First-principles data

MnVP2 (#31) (-1% uniaxial strain along [100]) was studied in PBEsol, where its average volume per atom equals 12.0 Å^3/atom. Within PBEsol, TiWTa2 (C2/c) is found to have a N(E) within ~0.4 eV of EF of 1.256 states/eV per atom and a relative energy taking the C2/m atomic ordering with 44% unlike-species pairs as zero of -0.495 meV per atom. Within PBE, cubic BaZrO3 (Pm-3m) (-0.8% uniaxial strain along [110]) is found to have an effective mass of electrons of 0.50 m0. NiBr2 (R-3m) was studied in rev-vdW-DF2, where its average volume per atom equals 23.3 Å^3/atom. In the lab, NiBr2 (R-3m) shows a volume of 24.21 Å³/atom (diffraction). Within revPBE+D3, MgZnO2 (#160) (+2.4% biaxial strain in the (0001) plane) is found to have an elastic strain energy of 9.610 meV per atom and an average in-plane stress (tensile positive) of 4.997 GPa. Within r2SCAN, TiPdGe (#189) (-1.5% biaxial strain in the (0001) plane) is found to have an average volume per atom of 15.4 Å^3/atom. In the lab, unstrained TiPdGe (P-62m) shows a volume of 15.52 Å³/atom (293 K, diffraction). Pb3C2Ge (#156) was studied in rev-vdW-DF2 (remark: doubtful), where its unit cell dimension c equals 20.57 Å. WMoS2Te2 (P-6m2) (+1.6% biaxial strain in the (10-10) plane) was studied in rev-vdW-DF2, where its elastic strain energy equals 3.298 meV per atom and its average in-plane stress (tensile positive) equals 1.553 GPa. Within r2SCAN, titanium(IV) oxide (TiO2) (#136) (on the lattice of GeO2) is found to have a theoretical band gap Eg of 2.30 eV. In the lab, unstrained TiO2 (rutile, P42/mnm) shows a band gap of 3.0 eV (bulk). GeHfO4 (#113) was studied in MACE-MPA-0 (machine-learned potential), where its average volume per atom equals 11.1 Å^3/atom. Experimentally, GeHfO4 (I41/a) has a volume of 10.34 Å³/atom (diffraction). Within PBE, HfZrTiGeO8 (#82) (+2% biaxial strain in the (001) plane) is found to have an average volume per atom of 11.0 Å^3/atom. Within PBE, Y3Sc2Al2N7 (#160) (-0.5% biaxial strain in the (0001) plane) is found to have an out-of-plane strain normal to (0001) of 0.215 %.